DFT results

Calculations on orthorhombic Ca1 N1 O2 Sb1 (space group Ima2) (lattice fixed to that of SrSbNO2) with DFT (PBEsol) yield a calculated smallest valence-to-conduction band gap at the same k-point of 0.835 eV.

With OFR2, we obtain for cubic In1 Ni2 (space group Fd-3m) an average volume per atom of 13.4 Å³/atom. Experiment gives In1 Ni2 (P63/mmc) a volume of 12.97 Å³/atom (diffraction).

Calculations on orthorhombic In2 O8 Sn1 Te1 (space group Cmmm) (P = 4 GPa) with DFT (r2SCAN) yield an average volume per atom of 12.1 Å³/atom.

With r2SCAN+D3(BJ), we obtain for 3R-tantalum diselenide (space group R3m) (P = 2 GPa) a relative volume change of -4.153 %.

With DFT (PBEsol), we obtain for hexagonal Ni2 Sb1 Sn1 (space group P-6m2) a product of resistivity and electron mean free path in the ab plane of 7.821 10⁻¹⁶ Ω m² and a ρλ product along [001] of 15.93 10⁻¹⁶ Ω m².

Calculations on monoclinic Ag1 Au1 Sn4 (space group P2/m) with hybrid DFT (HSE06) (remark: without LO-TO splitting) yield a maximum zone-center phonon frequency (no LO-TO splitting) of 137 cm-1.

With hybrid DFT (HSE06), we obtain for hexagonal Ag3 Ni2 Ti3 (space group P-62m) an E_f of -0.09 eV per atom.

Calculations on Sc2MnAuC (space group P4/mmm) with MACE-MPA-0 (machine-learned potential) (remark: not the ground state) yield a compression modulus of 89 GPa.

With hybrid DFT (HSE06), we obtain for monoclinic Al1 La1 S2 (space group Pm) a cell length a of 4.120 Å, a lattice parameter b of 4.007 Å, a lattice parameter c of 5.658 Å, a density of 4.316 g/cm3, a mean nearest-neighbor separation of 2.497 Å and an avg. NN distance (S) of 2.361 Å.

With PBEsol+DMFT, we obtain for trigonal Hf1 S6 Ti1 Zr1 (space group P3m1) (-1.5% [11-20] uniaxial strain) a calculated VBM–CBM gap of 0.55 eV.

Calculations on BaMgB2O5 (space group C2) with HSE12s (remark: without LO-TO splitting) yield a maximum zone-center phonon frequency (no LO-TO splitting) of 1426 cm-1.

Calculations on In3Te4 (space group R-3m) (-0.5% biaxial strain in the (0001) plane) with r2SCAN+D3(BJ) yield an average volume per atom of 30.9 Å³/atom.

Calculations on tetragonal Cu4 Si1 (space group I4/m) (+2.25% [001] uniaxial strain) with PET-MAD-S 1.6 (machine-learned potential) yield an E_strained − E_unstrained of 1.335 meV atom⁻¹ and a uniaxial stress (+ tensile, − compressive) of 1.539 GPa.

Calculations on rhombohedral Br6 Cd1 Si1 (space group R-3) with r2SCAN+D3(BJ)-ATM yield a lowest zone-center optical phonon frequency (negative if imaginary) of 51.28 cm-1, a one-third of the trace of the high-frequency dielectric tensor of 4.803 and a directionally averaged long-wavelength refractive index of 2.192.

Calculations on orthorhombic In1 O1 Ti3 (space group Cmmm) with HSEsol+SOC yield a density of electronic states g(E) within roughly 0.2 eV on either side of the Fermi level of 0.444 states/eV per atom.

Calculations on orthorhombic LuAlO3 (LuAP) (space group Imma) with MACE-MPA-0 (machine-learned potential) yield an E_f of -3.47 eV per atom.